Within DFT (LDA), NbIrCo2 (P4/mmm) is found to have a density of states within about 0.2 eV of the Fermi level of 0.824 states/eV per atom and a mean Fermi velocity of 3.274 10⁵ m/s.
IrCu3 (Fm-3m) was studied in DFT (PBE) (remark: doubtful: the cell is unstable against strain in DFT), where its elastic constant C11 equals 174.0 GPa, its elastic constant C12 equals 186.8 GPa and its elastic constant C44 equals 103.3 GPa.
CsPbI3 (cesium lead iodide) (Pm-3m) (using the CsPbBr3 cell parameters) was studied in HSE06@PBE, where its calculated smallest direct gap equals 1.226 eV.
GeSi2N4 (Pm) ((001) in-plane biaxial strain of +2%) was studied in GFN1-xTB (tight binding), where its hole mass (harmonic mean over directions) equals 2.036 m_e, its energy relative to the unstrained cell equals 8.736 meV/atom and its mean in-plane stress, positive in tension equals 5.856 GPa.
Within PBE+D3(BJ), tetragonal bismuth oxybromide is found to have a mean electron mass of 0.39 electron masses.
Within DFT (PBE), ordered Mg0.4Zn0.6O (R3m) (at 8 GPa) is found to have a lattice constant a of 3.210 Å, a lattice constant c of 39.05 Å, a density of 4.642 g/cm³, a mean distance to the nearest neighbour of 1.956 Å, a shortest distance from Mg to its first shell of neighbours of 1.947 Å and a longest distance from Mg to its first shell of neighbours of 1.952 Å.
Within DFT (PBE), CoPd2Si6 (P-3m1) is found to have an energy of formation of -0.29 eV per atom.
Within DFT (LDA), InS (indium monosulfide) (P63/mmc) is found to have a lowest optical phonon at the zone centre (negative if imaginary) of 24.33 cm⁻¹.
Within DFT (PBEsol), CoGe2 (cobalt digermanide) (P-3m1) (at 4 GPa) is found to have a volume of 13.7 Å³ per atom.
Within MACE-MPA-0 (machine-learned potential), ordered Mg0.5Zn0.5O (P3m1) is found to have an energy relative to the Pmc21 structure of 4.60 meV/atom.
Within DFT (PBEsol), Co3NiSi8 (C2/m) ((001) in-plane biaxial strain of -1%) is found to have a lattice constant a of 12.36 Å, a lattice constant b of 3.727 Å, a lattice constant c of 6.574 Å, a density of 5.119 g/cm³, a mean distance to the nearest neighbour of 2.285 Å and a shortest distance from Si to its first shell of neighbours of 2.274 Å.
Within PET-OMAD-S (machine-learned potential), LiSi2C4 (Amm2) is found to have a lowest optical phonon at the zone centre (negative if imaginary) of -44.91 cm⁻¹.
NaAuH2O2 (Pm) was studied in SevenNet-l3i5 (machine-learned potential) (remark: doubtful: it relaxed to a cell whose proportions differ from the given one's by over 8%), where its volume equals 12.6 Å³ per atom.
Zr4SeTe7 (P3m1) was studied in DFT (r2SCAN), where its density of states within about 0.4 eV of the Fermi level equals 0.371 states/eV per atom.
Within DFT (PBEsol), Fe2CoNiB4 (Pm) (-0.5% biaxial strain in the (100) plane) is found to have a longest distance from Co to its first shell of neighbours of 2.136 Å and a strain normal to the (100) plane of 0.439 %.
Within MACE-MPA-0 (machine-learned potential), B27 titanium monosilicide ((010)-plane biaxial strain: +3%, cell clamped out of plane) is found to have an energy relative to the unstrained cell of 24.36 meV/atom and a mean in-plane stress, positive in tension of 8.169 GPa.
Cu3In (Pm-3m) (on the lattice of Ag3In) was studied in DFT (r2SCAN), where its mean distance to the nearest neighbour equals 2.962 Å and its mean distance from the Cu site to its 12 nearest neighbours equals 2.962 Å.
A two-dimensional (2D) nanosheet of SnGe5Te3Se3 was studied in DFT (PBEsol), where its mean electron mass equals 0.11 electron masses.
Within LAK, ordered Na2MgSe0.5S1.5 (P1) (remark: doubtful: it includes the strain energy of another functional's geometry) is found to have an energy of formation of -1.34 eV per atom.
Within DFT (PBEsol), Fe2Rh3In (P-3m1) is found to have a volume of 14.1 Å³ per atom.
Within DFT (PBE), LaYO3 (lanthanum yttrium oxide) (P3m1) (ε = -2.25% along [1-100], all other strain components zero) is found to have a mean distance to the nearest neighbour of 2.320 Å, a shortest distance from Y to its first shell of neighbours of 2.225 Å and a longest distance from Y to its first shell of neighbours of 2.237 Å.
When GaSb (F-43m) is measured, the formation enthalpy is -41.9 kJ/mol. Within DFT (PBE), GaSb (P4/mmm) is found to have an energy of formation of 0.11 eV per atom.
Within MACE-MPA-0 (machine-learned potential), ordered Cd0.2Zn0.8O (Cm) (remark: without LO-TO splitting) is found to have a top optical phonon of 511 cm⁻¹.
SnGe3Te4 (Cm) (+1.2% biaxial strain in the (001) plane) was studied in DFT (PBEsol), where its volume equals 27.6 Å³ per atom.
Experiment gives Se (P21/c) a volume of 28.47 Å³/atom (173 K, diffraction). Within DFT (LDA), Se (selenium) (C2/m) is found to have a volume of 22.5 Å³ per atom.
Ga3AlN2As2 (P3m1) was studied in DFT (PBEsol), where its density equals 5.256 g/cm³, its mean distance to the nearest neighbour equals 2.088 Å, its lattice constant a equals 3.544 Å, its lattice constant c equals 12.02 Å and its mean distance from the As site to its 4 nearest neighbours equals 2.369 Å.
Within PBE+D3(BJ), TiReS2Se2 (P-6m2) (-0.75% biaxial strain in the (0001) plane) is found to have a density of states within about 0.2 eV of the Fermi level of 0.720 states/eV per atom, a spin polarisation near the Fermi level of 44.89 %, an energy relative to the unstrained cell of 1.277 meV/atom and a mean in-plane stress, positive in tension of -1.061 GPa.
Within SevenNet-0 (machine-learned potential), GeSi7C8 (Cm) is found to have a volume of 10.7 Å³ per atom.
Within PBE+D3(BJ), ordered WVSe3.5Te0.5 (P3m1) is found to have a volume of 20.0 Å³ per atom.
NaAsSeTe (R3m) was studied in DFT (PBEsol), where its energy of formation equals -0.44 eV per atom.
In3PAsSb (Cm) (+0.75% biaxial strain in the (001) plane) was studied in DFT (PBE), where its calculated band gap equals 0.00 eV.
ordered ZnS0.5Se0.25Te0.25 (Pmm2) was studied in Stillinger-Weber (force field) (remark: without LO-TO splitting), where its top optical phonon equals 443 cm⁻¹.